| formula | symmetry | case | theory | remark | result | experiment |
|---|---|---|---|---|---|---|
| Au4 Ni3 | I4/mmm, No. 139 | - | EAM (force field) | - | elastic modulus C44 62.79 GPa; ν_VRH 0.399; polycrystalline longitudinal sound velocity 3.466 km s⁻¹; transverse elastic wave velocity in the polycrystal 1.421 km s⁻¹; Debye characteristic temperature from elastic data 196.5 K | - |
| nickel disulphide (NiS2) | Pnnm, No. 58 | - | DFT (LDA) | without LO-TO splitting | highest-frequency Γ mode without LO–TO splitting 422 1/cm | NiS2 (Pa-3): highest zone-centre phonon 490 cm⁻¹ (Raman) |
| ordered In0.5Al0.25Ga0.25S | Cm, No. 8 | - | r2SCAN+D3(BJ) | - | cell volume per atom 23.4 Å³/atom | - |
| B1 Cl2 K1 O3 Zn2 | R32, No. 155 | -0.75% isotropic strain within the (0001) plane | DFT-PBEsol | - | min. optical phonon freq. at Γ (imag. as negative) 42.58 1/cm | - |